Computed values

## γ-Cu5Zn8, under biaxial strain of +1% in the (001) plane
GGA-PBE results
volume: 13.7 Å³/atom
lab value: unstrained Cu5Zn8 (I-43m): volume 13.46 Å³/atom (diffraction)

## ordered Ge0.5Si0.5O2 in P321, external pressure of 3 GPa
SevenNet-l3i5 (machine-learned potential) results
volume: 16.1 Å³/atom

## Ir1 Pt1 Re1 V1 in Pmm2, under biaxial strain of -4.5% in the (001) plane
GGA-PBE results
volume: 13.6 Å³/atom

## Al1 O6 Y3 in Cm
GGA-PBE results
volume: 13.4 Å³/atom

## C1 Gd3 Ti1 in Pm-3m
SevenNet-0 (machine-learned potential) results
volume: 25.1 Å³/atom

## fluorite TiO2 in Fm-3m
PW91 results
volume: 9.4 Å³/atom
lab value: TiO2 (P42/mnm): volume 10.38 Å³/atom (diffraction)

## KNaGa2O4 in P-1
WC results
volume: 11.5 Å³/atom

## Ge3 Pb1 Te4 in Pm
rev-vdW-DF2 results
volume: 29.5 Å³/atom

## Ge1 O8 Zr3 in Immm, +1% [010] uniaxial strain
GGA-PBE results
volume: 12.4 Å³/atom
lab value: unstrained Ge1 O8 Zr3 (I-42m): volume 10.91 Å³/atom (diffraction)

## rutile stannic oxide, under biaxial strain of +1% in the (001) plane
PET-MAD-S 1.6 (machine-learned potential) results
volume: 12.2 Å³/atom
lab value: unstrained SnO2 (P42/mnm): volume 11.91 Å³/atom (diffraction)

## ordered Hf0.5Ti0.5Se2 in Cmmm
r²SCAN results
volume: 24.3 Å³/atom

## C1 Ge1 Si1 Sn1 in Pmn2_1, -3% [100] uniaxial strain
GGA-PBEsol results
volume: 16.5 Å³/atom

## MgO in Fm-3m, +0.8% biaxial strain in the (001) plane
SevenNet-0 (machine-learned potential) results
volume: 9.7 Å³/atom
lab value: unstrained MgO (Fm-3m): volume 9.33 Å³/atom (298 K, diffraction)

## ScInGaAlS6 in R3, -1% biaxial strain in the (11-20) plane
GGA-PBE results
volume: 19.9 Å³/atom

## Mo1 N2 Nb1 in P3m1, external pressure of 10 GPa
GGA-PBEsol results
volume: 11.8 Å³/atom

## As2 In8 P5 Sb1 in R3m
GGA-PBEsol results
volume: 27.1 Å³/atom

## Hf1 N4 Ta3 in R-3m
GGA-PBEsol results
volume: 10.7 Å³/atom

## Ge1 Hf2 O6 in C2
GGA-PBEsol results
volume: 16.9 Å³/atom

## ordered RuGe0.25Si0.75 in R3, +1.2% [0001] uniaxial strain
PET-OMat-S (machine-learned potential) results
volume: 13.7 Å³/atom

## ordered Mg0.25Zn0.75O in P3m1, -2% [0001] uniaxial strain
SevenNet-0 (machine-learned potential) results
volume: 12.3 Å³/atom

## CaBi2Pb in P4/mmm, +1% uniaxial strain along [100]
GGA-PBEsol results
volume: 29.6 Å³/atom

## Bi3 Mn2 Rh2 Sb1 in Pm
GGA-PBE results
volume: 22.2 Å³/atom

## Mo1 Ta2 W2 in I4mm, under biaxial strain of +3% in the (001) plane
GGA-PBE results
volume: 17.4 Å³/atom

## ordered NiAs0.5Sb0.5 in P-6m2, external pressure of 8 GPa
PBE+D2 results
volume: 14.8 Å³/atom